Computed values

Q: What does r2SCAN give for rhombohedral Ag5CoF8 (R-3m)?
A: The net spin moment is 0.29 μB/atom.

Task: estimate the PBE result for rhombohedral LaYAl2O6 (R32) (under biaxial strain of +1.5% in the (10-10) plane).
Answer: unit-cell parameter c 13.20 Å and volumetric mass density 5.691 g cm⁻³

Q: What does SCAN give for orthorhombic MgCdW2O6 (Pmn21) (remark: doubtful: it includes the strain energy of another functional's geometry)?
A: The formation energy per atom is -1.88 eV atom⁻¹.

Task: estimate the PBE result for NbMoN2 (P-3m1) (remark: without LO-TO splitting).
Answer: maximum zone-center phonon frequency (no LO-TO splitting) 581 1/cm

Task: estimate the PBE+U result for monoclinic Mn2CrVO6 (P21/m).
Answer: atomic volume 10.4 Å^3/atom

Task: estimate the PBEsol result for rhombohedral CdZn2In2O6 (R3m) (+1.6% biaxial strain in (11-20), no Poisson relaxation).
Answer: calculated minimum vertical band gap 0.297 eV

Q: What does HSE06@PBE give for cubic Ca3PCl3 (Pm-3m)?
A: The calculated band-gap energy is 2.86 eV.

Task: estimate the HSE06@PBE result for trigonal ordered Si0.5Ge0.5 (P3m1) (+1.5% strain along [0001], no Poisson relaxation).
Answer: calculated band-gap energy 0.73 eV
In the lab, Si0.5Ge0.5 (alloy, amorphous) shows an optical gap of 1.45 eV (film, hydrogenated a-Si,Ge:H, about 50 at.% Ge, glow discharge, Tauc plot).

Q: What does PBEsol give for hexagonal Zr3Si3N8 (P-6) (remark: doubtful)?
A: The m_h* (harmonic average over directions) is 3.219 m_e.

Q: What does rSCAN give for rock-salt cadmium(II) telluride (under biaxial strain of -1.5% in the (001) plane)?
A: The calculated band-gap energy is 0.00 eV.
In the lab, unstrained CdTe (cubic, F-43m) shows a band gap of 1.45 eV.

Task: estimate the r2SCAN+D3(BJ) result for trigonal ordered ZrSe1.5Te0.5 (P-3m1).
Answer: formation energy per atom -1.44 eV atom⁻¹

Q: What does PBEsol give for 4H-gold?
A: The electronic DOS in a window of about ±0.2 eV centered on the Fermi energy is 0.292 states/eV per atom.

Task: estimate the AM05 result for Ta2Nb3C5 (R-3m).
Answer: electronic DOS in a window of about ±0.2 eV centered on the Fermi energy 0.370 states/eV per atom

Q: What does LDA give for monoclinic SnGeSi2O8 (C2)?
A: The calculated minimum vertical band gap is 3.144 eV.

Task: estimate the PBE result for NbVW2Ge4Si4 (Pmmm) (+2.25% shear strain between [010] and [100]).
Answer: electronic DOS in a window of about ±0.4 eV centered on the Fermi energy 0.317 states/eV per atom, strain energy 1.273 meV atom⁻¹ and shear stress σ_s 1.477 GPa

Q: What does PBEsol give for a 2D form of NdLaSe6?
A: The vacuum work function is 5.62 eV.

Q: What does PBE+D3(BJ) give for trigonal HfSeTe (P3m1) (uniaxial strain ∥ [11-20]: +3%)?
A: The electronic DOS in a window of about ±0.2 eV centered on the Fermi energy is 0.215 states/eV per atom, the strain energy is 6.468 meV atom⁻¹ and the longitudinal stress in uniaxial tension (+) or compression (−) is 2.474 GPa.

Q: What does WC give for δ-titanium(III) nitride?
A: The electronic DOS in a window of about ±0.2 eV centered on the Fermi energy is 0.406 states/eV per atom and the average v_F is 7.278 10⁵ m/s.

Q: What does LDA give for hexagonal BaGe (barium monogermanide) (P63/mmc) (input structure: wurtzite (B4))?
A: The formation energy per atom is 0.23 eV atom⁻¹.

Task: estimate the PBE result for cubic perovskite lead(II) titanate (initial space group: Pm-3m).
Answer: ΔE (vs. P4mm phase) 43.82 meV atom⁻¹

Task: estimate the WC result for C1b MnPtSn (under biaxial strain of +2% in the (111) plane).
Answer: atomic volume 19.5 Å^3/atom
As measured, unstrained MnPtSn (F-43m) has a volume of 20.47 Å³/atom (diffraction).

Q: What does PET-MAD-S 1.6 (machine-learned potential) give for hexagonal ZnSnN2 (zinc tin nitride) (P-6m2) (remark: doubtful: it includes the strain energy of another functional's geometry)?
A: The formation energy per atom is 0.69 eV atom⁻¹.

Q: What does PBEsol give for orthorhombic CaSO4 (anhydrous calcium sulfate) (Cmcm)?
A: The electron effective mass m* is 0.62 m_e.

Task: estimate the PBEsol result for AlInGa2O6 (R3) (on the lattice of ScInGa2O6).
Answer: mean nearest-neighbour distance 1.979 Å and mean bond length between the Al site and its 6 nearest neighbours 2.004 Å